| crystal | symmetry | system | theory | remark | result | expt. |
|---|---|---|---|---|---|---|
| CrGeTe3 | - | 2D sheet, in-plane strain: -2.4%, biaxial | DFT (LDA) | doubtful: the k-mesh, or the interpolation on it, may be too coarse | net moment 0.6 μB per atom | - |
| rock-salt LaS | Fm-3m | at 1.5 GPa | WC | - | calculated band gap 0.0 eV | LaS (Fm-3m) at ambient pressure: band gap 0 eV (a metal, no gap) |
| wurtzite ZnS | P63mc | - | DFT (LDA) | - | bulk modulus 87 GPa | bulk modulus 76 GPa (single crystal) |
| ordered Ba0.25Sr0.25Ca0.5TiO3 | I4/mmm | +2% (001) biaxial strain | DFT-PBE | - | strain normal to the (001) plane -1.169 % | - |
| B2 CoSi | - | - | DFT-PBEsol | without LO-TO splitting | top optical phonon 283 cm⁻¹ | CoSi (P213): highest zone-centre phonon 420 cm⁻¹ (single crystal, infrared reflectivity) |
| GaAlNP | P3m1 | at 1.5 GPa | PET-OMat-S (machine-learned potential) | - | volume 16 Å³ per atom | - |
| Li2RhScO4 | P-3m1 | - | GW (G0W0 from PBE) | - | calculated smallest direct gap 2.361 eV | - |
| rock-salt TiN | Fm-3m | - | DFT-PBE | - | density of states within about 0.2 eV of the Fermi level 0.429 states/eV per atom; mean Fermi velocity 6.962 10⁵ m/s; shear modulus (Hill average) 187.0 GPa; Young's modulus (Hill average) 458.5 GPa; elastic constant C11 583.2 GPa; elastic constant C12 126.8 GPa | shear modulus 173 GPa (Brillouin scattering), Young's modulus 350 GPa, C11 625 GPa (cubic), C12 165 GPa (cubic) |
| cubic CsPbBr3 | - | sheared by +5.4% between the [110] and [001] axes | LAK | - | energy relative to the unstrained cell 1.592 meV/atom; shear stress 0.219 GPa | - |
| MnAuCoNi5 | Pmmm | - | DFT-PBEsol | - | net moment 0.9 μB per atom | - |
| TiSSe | P3m1 | - | rev-vdW-DF2 | - | volume 20 Å³ per atom | - |
| Cs2Se | P63/mmc | - | DFT (r2SCAN) | - | volume 42 Å³ per atom | - |
| ordered In0.5Ga1.5O3 | R3 | -1.6% (0001) biaxial strain | DFT-PBE | - | calculated smallest direct gap 2.455 eV | In0.5Ga1.5O3 (alloy, monoclinic beta-Ga2O3 type (dominant), C2/m): band gap 4.55 eV (film) |
| LuCo6Ge6 | P6/mmm | - | DFT-PBE | - | density of states within about 0.4 eV of the Fermi level 0.713 states/eV per atom | - |
| ScAlGa2N4 | Pm | +3.6% shear strain between [001] and [100] | DFT-PBEsol | - | mean distance to the nearest neighbour 1.930 Å; shortest distance from Sc to its first shell of neighbours 2.019 Å; longest distance from Sc to its first shell of neighbours 2.117 Å | - |
| ordered Ba0.5Sr0.5ZrO3 | Fm-3m | - | WC | doubtful: it includes the strain energy of another functional's geometry | energy of formation -3.5 eV per atom | - |
| RhCo4 | I4/mmm | - | MACE-MPA-0 (machine-learned potential) | - | energy of formation 0.1 eV per atom | - |
| Mo2Rh3 | P-3m1 | at 10 GPa | DFT-PBEsol | - | change in volume -3.299 % | - |
| NdPt5 | P6/mmm | +2% [0001] uniaxial strain, lateral dimensions fixed | revPBE | - | density of states within about 0.2 eV of the Fermi level 3.445 states/eV per atom; spin polarisation near the Fermi level 78.72 %; largest spin moment on one atom 3.226 μB | - |
| CsGa7 | R-3m | - | PET-OMAD-S (machine-learned potential) | - | volume 22 Å³ per atom | volume 22.97 Å³/atom (diffraction) |
| ordered Cd0.5Zn0.5S | R3m | sheared by +1.12% between the [11-20] and [1-100] axes | PET-OMat-S (machine-learned potential) | - | energy relative to the unstrained cell 0.247 meV/atom; shear stress 0.301 GPa | - |
| TaCuCo2 | P4/mmm | - | DFT-PBE | - | energy of formation -0.1 eV per atom | - |
| wurtzite ZnTe | - | - | PBEsol+D3 | - | calculated smallest direct gap 1.449 eV | ZnTe (P63mc): band gap 2.3 eV (nanostructure, micro-photoluminescence of single nanowires at room temperature) |
| ordered Al0.75In0.25Sb | P-43m | - | DFT (LDA) | - | calculated smallest direct gap 0.909 eV | - |